Simulation summary

At the DFT (r2SCAN) level, Au₂IrGd₆ (space group P-62m, hexagonal) shows an energy of formation of -0.62 eV per atom. According to DFT-PBE, orthorhombic Sr₂Si has an energy of formation of -0.37 eV per atom. Experimentally, it has a formation enthalpy of -119.1 kJ/mol, or -0.4115 eV/atom (powder, 298 K, Knudsen effusion mass spectrometry and weight loss). According to r2SCAN+rVV10, InZnLi₃Si₂ (space group R3m, rhombohedral) has an energy of formation of -0.20 eV per atom. According to r2SCAN+rVV10, NbUO₄Cl₂ (space group P2₁/m, monoclinic) has an energy of formation of -2.77 eV per atom. According to DFT (LDA), Pb₆NdLi (space group Fm-3m, cubic) has an energy of formation of -0.27 eV per atom. At the r2SCAN+rVV10 level, CH₉P₂O₂N (space group P1, triclinic) shows an energy of formation of -0.51 eV per atom. According to DFT (r2SCAN), Ti₅Ca₂O₁₂ (space group P-1, triclinic) has an energy of formation of -3.31 eV per atom. According to DFT (r2SCAN), CdPd₂Ca₂ (space group Immm, orthorhombic) has an energy of formation of -0.68 eV per atom. At the DFT (r2SCAN) level, GdCo2B6 (space group Immm) shows an energy of formation of -0.44 eV per atom. At the r2SCAN+rVV10 level, HfSe₂S₃ (space group Cmcm, orthorhombic) shows an energy of formation of -0.83 eV per atom. At the r2SCAN+rVV10 level, CsTl4BrF4 (space group P4mm) shows an energy of formation of -1.82 eV per atom. At the r2SCAN+U level, Ti₂CoNiO₆ (space group R3, rhombohedral) shows an energy of formation of -2.48 eV per atom. According to DFT (r2SCAN), InAu₂ (space group Pnma, orthorhombic) has an energy of formation of -0.18 eV per atom. At the DFT-PBE level, AlZrSc₄Si₄ (space group Amm2, orthorhombic) shows an energy of formation of -0.76 eV per atom. According to DFT (r2SCAN), Ni₂NbLiAs₂ (space group R3m, rhombohedral) has an energy of formation of -0.58 eV per atom. At the r2SCAN+rVV10 level, CuBiSBr₂ (space group Cmcm, orthorhombic) (NSP calculation) shows an energy of formation of -0.53 eV per atom.